Simulation summary

[HSE06@PBE] Mg2SiGeO6 (R3): calculated band gap = 6.88 eV
[hybrid DFT (HSE06)] In2Ga2PAs2Sb (Pm) (remark: doubtful: the step to a band edge, which was taken from another method's bands, may not hold here): calculated band gap = 0.00 eV
[DFT (PBEsol)] ZnAl4HfN6 (Cm): calculated band gap = 3.21 eV
[DFT (PBEsol)] ZnSnO2 (Cm): calculated band gap = 1.22 eV
[PBE0@PBE] GeSi5 (Imm2), (010) surface, 17.4 Å film, hydrogen-capped: calculated band gap = 2.02 eV
[DFT (PBE)] tetragonal HfO2(100) surface, 3.6 Å film: calculated band gap = 3.84 eV; vs experiment: bulk HfO2 (phase not stated): band gap 5.65 eV (indirect)
[HSE06@PBE] TlInS2-II(11-20) surface (R-3m), 3.8 Å film: calculated band gap = 2.54 eV; vs experiment: bulk TlInS2 (C2/c): band gap 2.2 eV (indirect)
[SCAN] GaAl2(001) surface (I4/mmm), 17.6 Å film: calculated band gap = 0.00 eV
[DFT (PBEsol)] HfSiS(100) surface (P4/nmm), 5.3 Å film: calculated band gap = 0.00 eV; vs experiment: bulk HfSiS (PbFCl-type tetragonal, P4/nmm): band gap 0 eV (metallic, no gap)
[HSE06+D3(BJ)] Ga2AlInO6 (R3): calculated band gap = 4.15 eV
[PBEsol+D3] α-quartz GeO2 (P3121), (0001) surface, 5.6 Å film: calculated band gap = 1.82 eV; vs experiment: bulk GeO2 (hexagonal, quartz type, P3121): band gap 6.6 eV
[DFT (PBEsol)] Na3LiBr3Cl (R3m): calculated band gap = 4.15 eV
[DFT (LDA)] BaSrTiSnO6 (Pmmm): calculated band gap = 2.87 eV
[r²SCAN+D3(BJ)] 2H ε-GaSe, 2D form, 2 layers: calculated band gap = 1.99 eV; vs experiment: GaSe (two tetralayers, P-6m2): band gap 3.0 eV (few layers, film, 2 layers, 77 K, STS)
[DFT (PBEsol)] anti-NiAs-type NbN(10-10) surface, 5.1 Å film: calculated band gap = 0.00 eV; vs experiment: bulk NbN (phase not stated): band gap 0 eV (a metal, no gap)
[HSE06@PBE] Si2N2O (Cmc21), (010) surface, 5.5 Å film: calculated band gap = 4.02 eV
[PW91] zinc-blende GaAs (F-43m) (remark: doubtful: the gap is so narrow that the bands may be crossed or inverted): calculated band gap = 0.11 eV; vs experiment: band gap 1.43 eV (zincblende)
[DFT (r2SCAN)] InBi (F-43m), (110) surface, 14.5 Å film (remark: doubtful: so small a gap may close between the k-points): calculated band gap = 0.02 eV
[DFT (PBEsol)] CoFe(11-20) surface (P-6m2), 3.6 Å film: calculated band gap = 0.00 eV; vs experiment: bulk CoFe (phase not stated): band gap 0 eV (metallic, no gap)
[DFT (PBEsol)] LaYSi(100) surface (I4/mmm), 4.4 Å film: calculated band gap = 0.00 eV
[DFT (PBEsol)] ordered Mg0.75Hg0.25Te (P-43m): calculated band gap = 1.23 eV
[DFT (LDA)] cubic TiC(001) surface, 6.5 Å film: calculated band gap = 0.00 eV
[WC] MoSeTe, sheet: calculated band gap = 1.40 eV
[HSE06@PBE] NaLiY2Se4 (C2/m), (010) surface, 10.1 Å film: calculated band gap = 2.46 eV